When SnSi4C5 (P3m1) is calculated with GFN1-xTB (tight binding), the c13 is 80.29 GPa, the c33 is 421.7 GPa and the c44 is 92.60 GPa.
We ran DFT (PBE) on Al2InAs3 (P3m1) and found that its c13 is 29.88 GPa, its c33 is 121.1 GPa, its c44 is 30.14 GPa, its ν_VRH is 0.258, its calculated Vickers hardness (empirical relation) is 5.192 GPa and its longitudinal sound velocity vl (polycrystalline) is 4.979 km/s.
When HgMg2S2Se (P3m1) is calculated with DFT (PBEsol), the c13 is 38.34 GPa, the c33 is 84.61 GPa, the c44 is 13.76 GPa, the ν_VRH is 0.367, the longitudinal sound velocity vl (polycrystalline) is 4.138 km/s and the transverse elastic wave velocity in the polycrystal is 1.895 km/s.
When In3PAsSb (P3m1) is calculated with DFT (PBEsol) (remark: doubtful), the c13 is 30.60 GPa, the c33 is 100.4 GPa and the c44 is 21.83 GPa.
We ran DFT-LDA on MnFe2 (P-3m1) and found that its c13 is 170.0 GPa, its c33 is 686.5 GPa, its c44 is 156.4 GPa, its ν_VRH is 0.277, its longitudinal sound velocity vl (polycrystalline) is 7.827 km/s and its transverse elastic wave velocity in the polycrystal is 4.349 km/s.
When ZnMgSe2 (P3m1) is calculated with DFT (PBE), the c13 is 31.02 GPa, the c33 is 91.29 GPa and the c44 is 16.55 GPa.
When YLuO3 (P3m1) is calculated with DFT (PBEsol), the c13 is 106.1 GPa, the c33 is 192.1 GPa, the c44 is 91.63 GPa, the ν_VRH is 0.358, the longitudinal sound velocity vl (polycrystalline) is 5.269 km/s and the transverse elastic wave velocity in the polycrystal is 2.479 km/s.
We ran r2SCAN meta-GGA on Ga2InScO6 (P-3m1) and found that its c13 is 144.5 GPa, its c33 is 294.4 GPa, its c44 is 107.8 GPa, its ν_VRH is 0.310, its longitudinal sound velocity vl (polycrystalline) is 7.373 km/s and its transverse elastic wave velocity in the polycrystal is 3.870 km/s.
When Au2RbCs (P4/mmm) is calculated with DFT (PBE), the c13 is 6.73 GPa, the c33 is 19.67 GPa and the c44 is 6.61 GPa.
We ran DFT (PBE) on Al3P2As (P3m1) and found that its c13 is 37.40 GPa, its c33 is 155.4 GPa, its c44 is 40.30 GPa, its ν_VRH is 0.252, its calculated Vickers hardness (empirical relation) is 6.892 GPa and its longitudinal sound velocity vl (polycrystalline) is 7.050 km/s.
When InNaO (P4/mmm) is calculated with DFT-LDA, the c13 is 30.32 GPa, the c33 is 279.1 GPa, the c44 is 39.34 GPa, the ν_VRH is 0.229, the longitudinal sound velocity vl (polycrystalline) is 4.776 km/s and the transverse elastic wave velocity in the polycrystal is 2.832 km/s.
When ZnCd2MgTe4 (P3m1) is calculated with DFT (PBEsol), the c13 is 27.64 GPa, the c33 is 74.72 GPa, the c44 is 11.77 GPa, the ν_VRH is 0.345, the longitudinal sound velocity vl (polycrystalline) is 3.380 km/s and the transverse elastic wave velocity in the polycrystal is 1.643 km/s.
We ran DFT (PBEsol) on molybdenum monoarsenide (MoAs) (I41md) (in the NbAs lattice) and found that its c13 is 98.23 GPa, its c33 is 197.1 GPa and its c44 is 76.19 GPa.
We ran DFT (PBE) on MgGeN2 (R-3m) and found that its c13 is 46.92 GPa, its c33 is 415.8 GPa, its c44 is 122.2 GPa, its ν_VRH is 0.195, its longitudinal sound velocity vl (polycrystalline) is 8.368 km/s and its transverse elastic wave velocity in the polycrystal is 5.150 km/s.
When Zn2SeTe (P3m1) is calculated with PBE+D3, the c13 is 29.86 GPa, the c33 is 97.57 GPa, the c44 is 17.47 GPa, the ν_VRH is 0.319, the longitudinal sound velocity vl (polycrystalline) is 3.828 km/s and the transverse elastic wave velocity in the polycrystal is 1.975 km/s.
We ran DFT-LDA on Ga2AlP3 (I-4m2) and found that its c13 is 64.51 GPa, its c33 is 139.1 GPa, its c44 is 68.03 GPa, its ν_VRH is 0.250, its calculated Vickers hardness (empirical relation) is 8.108 GPa and its longitudinal sound velocity vl (polycrystalline) is 6.670 km/s.
When ZrSn3S8 (R-3m) is calculated with DFT (PBE), the c13 is 16.99 GPa, the c33 is 74.80 GPa, the c44 is 19.88 GPa, the ν_VRH is 0.243, the longitudinal sound velocity vl (polycrystalline) is 4.089 km/s and the transverse elastic wave velocity in the polycrystal is 2.382 km/s.
We ran DFT (PBE) on TcN (P63/mmc) and found that its c13 is 327.4 GPa, its c33 is 583.8 GPa, its c44 is 186.8 GPa, its ν_VRH is 0.300, its longitudinal sound velocity vl (polycrystalline) is 7.671 km/s and its transverse elastic wave velocity in the polycrystal is 4.103 km/s.
We ran DFT (PBEsol) on HgMgS2 (P-4m2) and found that its c13 is 51.92 GPa, its c33 is 65.21 GPa, its c44 is 24.56 GPa, its ν_VRH is 0.370, its longitudinal sound velocity vl (polycrystalline) is 4.016 km/s and its transverse elastic wave velocity in the polycrystal is 1.824 km/s.
We ran PBE+D3(BJ) on Al4Te2SeS (P3m1) and found that its c13 is 11.60 GPa, its c33 is 33.42 GPa and its c44 is 9.41 GPa.
We ran DFT (PBEsol) on MnCs4As2Cl12 (R-3m) and found that its c13 is 9.15 GPa, its c33 is 32.34 GPa and its c44 is 8.77 GPa.
When bct elemental tin (I4/mmm) is calculated with DFT (PBE), the c13 is 44.59 GPa, the c33 is 46.00 GPa, the c44 is 20.03 GPa and the ν_VRH is 0.420. In the lab, Sn (I41/amd) shows a Poisson's ratio of 0.36.
We ran BLYP on CsCl-type RhAl and found that its c13 is 129.1 GPa, its c33 is 242.6 GPa, its c44 is 85.07 GPa, its ν_VRH is 0.310, its longitudinal sound velocity vl (polycrystalline) is 5.896 km/s and its transverse elastic wave velocity in the polycrystal is 3.093 km/s.
When NbTaAl2Pb4O12 (I4/mmm) is calculated with DFT (PBE), the c13 is 111.9 GPa, the c33 is 261.8 GPa and the c44 is 103.7 GPa.